crystal; space group; functional; remark; result; experimental value
orthorhombic TiPd martensite; -; r²SCAN; -; volume 15.5 A^3/atom; TiPd (Pm-3m): volume = 16.08 Å³/atom (diffraction)
Mg3Si4O10(O2); Cc; HSE06; -; computed bandgap 5.52 eV; -
Sn2Sb2Se5; P-3m1; r²SCAN+rVV10; -; compression modulus 40 GPa; -
CoMnAs2O6; C2/c; r²SCAN+U; -; computed bandgap 1.00 eV; -
2H-WSe2; -; r²SCAN+rVV10; -; "shear modulus G 38 GPa; modulus of elasticity in tension 92 GPa"; WSe2 (P63/mmc): Young's modulus = 258.6 GPa (monolayer)
La2Ni3; Cmce; r²SCAN+rVV10, for its lowest face; -; "surface energy 1.01 J m-2; Φ 2.71 eV"; -
wurtzite-stannite Ag2HgSnSe4; -; r²SCAN+rVV10; -; E_f -0.26 eV atom⁻¹; -
Ag7CuCr8Hf8S32; Fmm2; HSE06; the magnetic order is undecided; "maximum atomic magnetic moment μ_max 2.88 μ_B; saturation magnetisation μ_0M_s 0.00 T; E(lowest non-FM order) − E(FM) -7 meV per magnetic atom"; -